Calculated properties

Crystal  Space group  System  Method  Remark  Result  lab value
Sr2SnTiO6  P4/mmm, tetragonal  with the lattice vectors of Ba2SnTiO6  GGA-PBE  -  calculated Eg 1.64 eV  -
MgScSe2I  I-4m2  -  DFT-LDA  -  hole effective mass (harmonic mean over directions) 1.173 m_0  -
Li3Fe3NbO8  R-3m, rhombohedral  [0001] axis strained by +1.5%, remaining dimensions unchanged  GGA-PBE  -  ⟨dNN⟩ 2.063 Å; shortest bond length from Nb to its first coordination sphere 1.996 Å; largest Nb–ligand distance in the first coordination shell 1.996 Å  -
24R-SiC  R3m  -1.2% uniaxial strain along [1-100]  GGA-PBE  -  mean atomic volume 10.4 Å3/atom  unstrained SiC (24-layer polytype, R3m): volume = 10.37 Å³/atom (diffraction)
Ga2AlAs3  Imm2, orthorhombic  [010] axis strained by +3%, remaining dimensions unchanged  GFN1-xTB (tight binding)  without LO-TO splitting  highest-frequency Γ mode without LO–TO splitting 306 cm^-1  -
ordered Hf0.5Zr0.5FeAl  P-62m, hexagonal  -  GGA-PBE  doubtful: it includes the strain energy of another functional's geometry  formation energy from the elements -0.39 eV per atom  -
Rh  Fm-3m, cubic  -  GGA-PBEsol  -  mean atomic volume 13.5 Å3/atom  volume = 13.75 Å³/atom (diffraction)
NaBi3  Pm-3m, cubic  -  MACE-MPA-0 (machine-learned potential)  -  isotropic aggregate VP 2.577 km/s; S-wave velocity of the polycrystalline material 1.198 km/s; Debye characteristic temperature from elastic data 128.5 K  -